First-principles data

r2SCAN meta-GGA gives Ag4Sn3Se8 in R-3m (-1.6% biaxial strain in the (11-20) plane) an a-axis length of 7.894 Å, a unit-cell edge length c of 20.18 Å, a calculated density of 6.388 g/cc, an average nearest-neighbor distance ⟨d_NN⟩ of 2.656 Å, a smallest first-neighbour distance of tin of 2.710 Å and a d_max from Sn to its first coordination shell of 2.762 Å.
r2SCAN meta-GGA predicts that intermetallic LuNiIn2 in Cmcm (biaxially strained by +2.4% in the (001) plane) has an a-axis length of 4.343 Å, a unit-cell parameter b of 10.50 Å, a unit-cell edge length c of 7.128 Å, a calculated density of 9.467 g/cc, an average nearest-neighbor distance ⟨d_NN⟩ of 2.694 Å and a smallest first-neighbour distance of indium of 2.630 Å.
DFT (PBEsol) gives U3O8 (uranium oxide) in Cmmm (biaxially strained by +2.25% in the (010) plane) an a-axis length of 7.090 Å, a unit-cell parameter b of 11.35 Å, a unit-cell edge length c of 4.218 Å, a calculated density of 8.243 g/cc, an average nearest-neighbor distance ⟨d_NN⟩ of 2.103 Å and a smallest first-neighbour distance of uranium of 2.081 Å. In experiments on unstrained U3O8 (orthorhombic, Amm2), the density is 8.39 g/cm³ (theoretical (fully dense)).
DFT (PBEsol) gives Sm4SbSe3 in I4/mmm (biaxially strained by -3% in the (001) plane) an a-axis length of 5.884 Å, a unit-cell edge length c of 12.13 Å, a calculated density of 7.594 g/cc, an average nearest-neighbor distance ⟨d_NN⟩ of 2.943 Å, a smallest first-neighbour distance of selenium of 2.942 Å and a d_max from Se to its first coordination shell of 3.032 Å.
r2SCAN meta-GGA gives intermetallic V5W2Cr in I4/mmm (at 3 gigapascals) an a-axis length of 4.255 Å, a unit-cell edge length c of 11.90 Å, a calculated density of 10.39 g/cc, an average nearest-neighbor distance ⟨d_NN⟩ of 2.577 Å, a smallest first-neighbour distance of vanadium of 2.562 Å and a d_max from V to its first coordination shell of 3.095 Å.
r2SCAN meta-GGA predicts that MnNF in Pmn21 (at 8 gigapascals) has an a-axis length of 2.839 Å, a unit-cell parameter b of 4.724 Å, a unit-cell edge length c of 4.255 Å, a calculated density of 5.117 g/cc, an average nearest-neighbor distance ⟨d_NN⟩ of 1.877 Å and a smallest first-neighbour distance of nitrogen of 1.808 Å.
HSE06 hybrid DFT predicts that Na2SrBe2F8 (sodium strontium beryllium fluoride) in R-3m has an a-axis length of 5.298 Å, a unit-cell edge length c of 18.82 Å, a calculated density of 3.307 g/cc, an average nearest-neighbor distance ⟨d_NN⟩ of 1.742 Å, a smallest first-neighbour distance of sodium of 2.343 Å and a d_max from Na to its first coordination shell of 2.722 Å.
r2SCAN meta-GGA predicts that Mg2Sn5S5Se2 in R3m has an a-axis length of 4.023 Å, a unit-cell edge length c of 70.18 Å, a calculated density of 4.865 g/cc, an average nearest-neighbor distance ⟨d_NN⟩ of 2.832 Å, a smallest first-neighbour distance of tin of 2.883 Å and a d_max from Sn to its first coordination shell of 2.967 Å.
r²SCAN+rVV10 predicts that PtVMoSe6 in Cm has an a-axis length of 13.09 Å, a unit-cell parameter b of 3.440 Å, a unit-cell edge length c of 8.483 Å, a calculated density of 7.354 g/cc, an average nearest-neighbor distance ⟨d_NN⟩ of 2.485 Å and a ∠(a, c) of the conventional cell of 105.3 degrees.
DFT (PBEsol) gives intermetallic FePtNi14 in Amm2 (biaxially strained by -2.25% in the (100) plane) an a-axis length of 8.213 Å, a unit-cell parameter b of 4.860 Å, a unit-cell edge length c of 8.398 Å, a calculated density of 10.63 g/cc, an average nearest-neighbor distance ⟨d_NN⟩ of 2.414 Å and a smallest first-neighbour distance of iron of 2.418 Å.
r2SCAN meta-GGA gives Ca4P2ClI in R-3m an a-axis length of 4.249 Å, a unit-cell edge length c of 42.46 Å, a calculated density of 2.886 g/cc and an average nearest-neighbor distance ⟨d_NN⟩ of 2.938 Å.
r2SCAN meta-GGA predicts that Ti2NbVO8 (titanium niobium vanadium oxide) in P2/m (biaxially strained by +0.5% in the (001) plane) has an a-axis length of 4.664 Å, a unit-cell parameter b of 3.009 Å, a unit-cell edge length c of 9.276 Å, a calculated density of 4.689 g/cc, an average nearest-neighbor distance ⟨d_NN⟩ of 1.927 Å and a smallest first-neighbour distance of vanadium of 1.995 Å.
r2SCAN meta-GGA gives CoNiSi in Pnma (at 10 GPa) an a-axis length of 4.838 Å, a unit-cell parameter b of 3.616 Å, a unit-cell edge length c of 6.908 Å, a calculated density of 8.008 g/cc, an average nearest-neighbor distance ⟨d_NN⟩ of 2.260 Å and a smallest first-neighbour distance of cobalt of 2.269 Å. When CoNiSi (Pnma) is measured, a = 4.964 Å (powder, Guinier X-ray diffraction, on the paper's own axes).
DFT (PBEsol) predicts that K2PtBr6 in P4/mnc has an a-axis length of 7.048 Å, a unit-cell edge length c of 10.74 Å, a calculated density of 4.687 g/cc, an average nearest-neighbor distance ⟨d_NN⟩ of 2.677 Å, a smallest first-neighbour distance of bromine of 2.473 Å and a d_max from Br to its first coordination shell of 2.475 Å. When K2PtBr6 (J1_1 type, Fm-3m) is measured, the density is 4.57 g/cm³ (X-ray density).
DFT (PBEsol) predicts that MgMnGe (magnesium manganese germanide) in P4/nmm has an a-axis length of 3.828 Å, a unit-cell edge length c of 6.444 Å, a calculated density of 5.340 g/cc and an average nearest-neighbor distance ⟨d_NN⟩ of 2.556 Å. Measurements on it find a = 3.949 Å (powder, neutron diffraction at low temperature).
DFT (PBEsol) predicts that Ge2Te2Se in Cmc21 has an a-axis length of 3.892 Å, a unit-cell parameter b of 23.13 Å, a unit-cell edge length c of 5.626 Å, a calculated density of 6.286 g/cc and an average nearest-neighbor distance ⟨d_NN⟩ of 2.704 Å.
HSE06 hybrid DFT gives CaTiGe2O7 in C2 (biaxially strained by -1% in the (001) plane) an a-axis length of 6.796 Å, a unit-cell parameter b of 8.379 Å, a unit-cell edge length c of 4.818 Å, a calculated density of 4.248 g/cc, an average nearest-neighbor distance ⟨d_NN⟩ of 1.799 Å and a smallest first-neighbour distance of oxygen of 1.719 Å.
r2SCAN meta-GGA gives Sr2HfPtO6 in Fm-3m (at 10 GPa) an a-axis length of 7.924 Å, a calculated density of 8.609 g/cc and an average nearest-neighbor distance ⟨d_NN⟩ of 2.133 Å.
r2SCAN meta-GGA predicts that Y5Nb2O12 (yttrium niobium oxide) in C2/m has an a-axis length of 12.35 Å, a unit-cell parameter b of 5.862 Å, a unit-cell edge length c of 7.379 Å, a calculated density of 5.361 g/cc, an average nearest-neighbor distance ⟨d_NN⟩ of 2.127 Å and a ∠(a, c) of the conventional cell of 107.5 degrees.
DFT (PBEsol) gives HfZrMo4O16 in C2/m (+2% uniaxial strain along [100]) an a-axis length of 14.99 Å, a unit-cell parameter b of 5.946 Å, a unit-cell edge length c of 9.830 Å, a calculated density of 4.121 g/cc, an average nearest-neighbor distance ⟨d_NN⟩ of 1.790 Å and a smallest first-neighbour distance of zirconium of 2.068 Å.
HSE06 hybrid DFT predicts that Mg2CdSn3O6 (magnesium cadmium tin oxide) in Cm has an a-axis length of 14.41 Å, a unit-cell parameter b of 5.424 Å, a unit-cell edge length c of 5.461 Å, a calculated density of 4.867 g/cc, an average nearest-neighbor distance ⟨d_NN⟩ of 2.061 Å and a ∠(a, c) of the conventional cell of 101.4 degrees.
r2SCAN meta-GGA predicts that TlHgBr3 (thallium mercury bromide) in Pm-3m has an a-axis length of 5.533 Å, a calculated density of 6.319 g/cc and an average nearest-neighbor distance ⟨d_NN⟩ of 2.996 Å.
r2SCAN meta-GGA gives intermetallic Mg2Pd5Ag3Au2 in Cm (at 7.5 gigapascals) an a-axis length of 11.82 Å, a unit-cell parameter b of 3.985 Å, a unit-cell edge length c of 8.746 Å, a calculated density of 11.71 g/cc, an average nearest-neighbor distance ⟨d_NN⟩ of 2.744 Å and a smallest first-neighbour distance of gold of 2.740 Å.
r2SCAN meta-GGA gives intermetallic CaAuBi in P63mc (biaxially strained by +1.5% in the (0001) plane) an a-axis length of 4.880 Å, a unit-cell edge length c of 7.781 Å, a calculated density of 9.229 g/cc, an average nearest-neighbor distance ⟨d_NN⟩ of 2.996 Å, a smallest first-neighbour distance of gold of 2.938 Å and a d_max from Au to its first coordination shell of 3.113 Å.
DFT (PBEsol) gives Cs2LiFeC6N6 in Fm-3m an a-axis length of 10.44 Å, a calculated density of 2.832 g/cc and an average nearest-neighbor distance ⟨d_NN⟩ of 1.599 Å. When Cs2LiFeC6N6 (Fm-3m) is measured, a = 10.571 Å (diffraction).
r2SCAN meta-GGA gives H4MnO2Cl2 in C2/m (uniaxial strain ∥ [001]: +3%) (remark: not the ground state) an a-axis length of 7.278 Å, a unit-cell parameter b of 8.611 Å, a unit-cell edge length c of 3.794 Å, a calculated density of 2.293 g/cc, an average nearest-neighbor distance ⟨d_NN⟩ of 1.376 Å and a smallest first-neighbour distance of hydrogen of 0.977 Å. Measurements on H4MnO2Cl2 (C2/m) find a = 7.406, b = 8.803, c = 3.688 Å (298 K, X-ray powder diffraction, on the paper's own axes). Measurements on unstrained H4MnO2Cl2 (C2/m) find a density of 2.272 g/cm³ (pycnometry).
r2SCAN meta-GGA gives Co2SiGe in Cm (+0.8% uniaxial strain along [001]) an a-axis length of 11.15 Å, a unit-cell parameter b of 3.673 Å, a unit-cell edge length c of 4.869 Å, a calculated density of 7.413 g/cc, an average nearest-neighbor distance ⟨d_NN⟩ of 2.339 Å and a smallest first-neighbour distance of silicon of 2.316 Å.
r²SCAN+rVV10 predicts that TiSn2PtS8 (titanium tin platinum sulfide) in Cm (at 1 gigapascals) has an a-axis length of 23.13 Å, a unit-cell parameter b of 3.566 Å, a unit-cell edge length c of 6.214 Å, a calculated density of 4.949 g/cc, an average nearest-neighbor distance ⟨d_NN⟩ of 2.445 Å and a smallest first-neighbour distance of platinum of 2.392 Å.
HSE06+D3 gives C6H2Cl2O4 in P21/c (biaxially strained by +2% in the (001) plane) an a-axis length of 7.783 Å, a unit-cell parameter b of 5.554 Å, a unit-cell edge length c of 10.41 Å, a calculated density of 1.921 g/cc, an average nearest-neighbor distance ⟨d_NN⟩ of 1.255 Å and a smallest first-neighbour distance of carbon of 1.225 Å. As measured, C6H2Cl2O4 (P21/c) has a = 7.534 Å (single crystal, 100 K, single-crystal X-ray diffraction, on the paper's own axes).
r2SCAN meta-GGA gives InAlPAs in Pmm2 an a-axis length of 4.070 Å, a unit-cell parameter b of 4.097 Å, a unit-cell edge length c of 5.793 Å, a calculated density of 4.258 g/cc and an average nearest-neighbor distance ⟨d_NN⟩ of 2.455 Å.
HSE06+D3 predicts that SO2 in P21 has an a-axis length of 4.126 Å, a unit-cell parameter b of 4.447 Å, a unit-cell edge length c of 6.535 Å, a calculated density of 1.812 g/cc, an average nearest-neighbor distance ⟨d_NN⟩ of 1.423 Å and a ∠(a, c) of the conventional cell of 101.7 degrees. In experiments on SO2 (phase not stated), the density is 1.928 g/cm³ (82 K).
HSE06 hybrid DFT predicts that B5AlN4P2 in R3 (-1% biaxial strain in the (0001) plane) has an a-axis length of 4.884 Å, a unit-cell edge length c of 15.19 Å, a calculated density of 3.159 g/cc, an average nearest-neighbor distance ⟨d_NN⟩ of 1.607 Å, a smallest first-neighbour distance of boron of 1.461 Å and a d_max from B to its first coordination shell of 1.702 Å.